| crystal | space group | case | functional | remark | result | experiment |
|---|---|---|---|---|---|---|
| wurtzite GaN | P63mc | -2% biaxial strain in the (0001) plane | GGA-PBEsol | - | lowest optical phonon at the zone centre (negative if imaginary) 132.9 cm⁻¹ | - |
| CuAlI3Br | Cm | - | PBE+D3(BJ) | - | lattice constant a 13.15 Å; lattice constant b 3.893 Å; lattice constant c 7.002 Å; density 5.190 g/cm³; mean distance to the nearest neighbour 2.654 Å; β of the conventional cell 100.3 ° | - |
| In₂ScAlO₄ | P3̄m1 | - | r²SCAN | without LO-TO splitting | top optical phonon 644 cm-1 | - |
| AgCuCo | P3m1 | - | PET-OMat-S (machine-learned potential) | not the ground state | shear modulus (Hill average) 44.31 GPa; Young's modulus (Hill average) 119.3 GPa; elastic constant C11 213.8 GPa; elastic constant C12 107.6 GPa; elastic constant C13 78.00 GPa; elastic constant C33 209.1 GPa | - |
| SrCaZr₂O₆ | Cmmm | - | SevenNet-0+D3(BJ) (machine-learned potential) | without LO-TO splitting | top optical phonon 762 cm-1 | - |
| ZrSi₃C₂Ge₂ | R3m | - | PET-OMAD-S (machine-learned potential) | - | volume 14.9 Å³/atom | - |
| InAlSb2 | P-4m2 | -1.5% biaxial strain in the (001) plane | DFT-LDA | - | theoretical band gap 0.59 eV | - |
| Cd₂Zn₂SeSTe₂ | P3m1 | - | revPBE | - | hole mass (harmonic mean over directions) 0.254 m_e | - |
| Nb₂WCN₂ | Pm | - | GGA-PBEsol | - | energy of formation -0.78 eV/atom | - |
| Li₂PdAg | Fm3̄m | - | DFT-LDA | - | volume 12.9 Å³/atom | - |
| 4H-SiC | P6₃mc | P63mc before relaxation | MEAM (force field) | - | energy relative to the P3m1 structure 0.76 meV/atom | - |
| Sr₂HfFeO₆ | Fm3̄m | - | r²SCAN | doubtful | lattice constant a 7.843 Å; mean distance to the nearest neighbour 2.075 Å | - |
| CsTlFBr | P4mm | - | PBE+rVV10L | - | theoretical smallest direct gap 2.703 eV | - |
| Na₆S₅O | P3 | - | MACE-MPA-0 (machine-learned potential) | - | volume 22.7 Å³/atom | - |
| Li₂TaNbO₆ | R3̄ | uniaxial ε_[112̄0] = +3%, ε_⊥ = 0 | GGA-PBE | - | mean distance to the nearest neighbour 2.009 Å; shortest distance from Nb to its first shell of neighbours 1.990 Å; longest distance from Nb to its first shell of neighbours 2.018 Å | - |
| GeSiN2O | Cc | +3% biaxial strain in the (010) plane, other dimensions held | GGA-PBEsol | doubtful | energy relative to the unstrained cell 20.09 meV/atom | - |
| Ta₃AlC₂ | P6₃/mmc | under uniaxial strain of +2% in the [0001] direction | PET-MAD-S 1.6 (machine-learned potential) | - | volume 13.2 Å³/atom | unstrained Ta3AlC2 (P63/mmc): volume = 13.18 Å³/atom (293 K, diffraction) |
| InGaAlSb₃ | Imm2 | +4.5% shear deformation between [010] and [100] | HSE06@PBE | - | theoretical band gap 0.75 eV | - |
| Co₃PtGeSi₃ | R3 | - | DFT-LDA | doubtful: it includes the strain energy of another functional's geometry | energy of formation -0.50 eV/atom | - |
| Cu2SiP2Cl2 | Fmm2 | - | WC | doubtful | hole mass (harmonic mean over directions) 0.450 m_e | - |
| Fe₂Co₃Pt₇Mn₂ | P4mm | - | SevenNet-0 (machine-learned potential) | - | shear modulus (Hill average) 50.22 GPa; Young's modulus (Hill average) 125.9 GPa; elastic constant C11 109.8 GPa; elastic constant C12 64.16 GPa; elastic constant C13 59.24 GPa; elastic constant C33 204.4 GPa | - |
| Zr₃Ge₃N₈ | R3 | -2% biaxial strain parallel to (0001) | GLLB-SC | - | mean electron mass 1.09 m_e | - |
| Ta₃TiSi₈ | C222 | - | WC | - | volume 14.3 Å³/atom | - |
| WSe₂ | - | freestanding sheet, in-plane strain: +2%, biaxial | GGA-PBEsol | - | lowest optical phonon at the zone centre (negative if imaginary) 171.6 cm⁻¹ | - |
| Li₃FeCo₂O₆ | C2/m | - | r²SCAN | - | largest spin moment on one atom 4.100 μB | - |
| SnO₂ | P3₁21 | - | GGA-PBE | - | volume 18.4 Å³/atom | SnO2 (P42/mnm): volume = 11.92 Å³/atom (diffraction) |
| Ag₇Cd | Cmmm | -2% biaxial strain parallel to (010) | PET-OMat-S (machine-learned potential) | - | energy relative to the unstrained cell 3.543 meV/atom; mean in-plane stress, positive in tension -1.557 GPa | - |
| fluorite-type MgF₂ | - | - | GLLB-SC | - | mean electron mass 0.58 m_e | - |
| Cd₃ZnSe₄ | P3m1 | +4.5% shear deformation between [112̄0] and [11̄00] | GLLB-SC | - | theoretical band gap 1.25 eV | - |
| AgBiPCl | - | freestanding sheet, in-plane strain: +1%, biaxial | r²SCAN | without LO-TO splitting | top optical phonon 300 cm-1 | - |
| Pb₅C₄Ge | R3m | - | revTPSS | - | density of states within about 0.2 eV of the Fermi level 0.186 states/eV per atom | - |
| tetrataenite (NiFe) | - | - | PET-OMat-S (machine-learned potential) | - | energy relative to the CuPt type structure -56.36 meV/atom | - |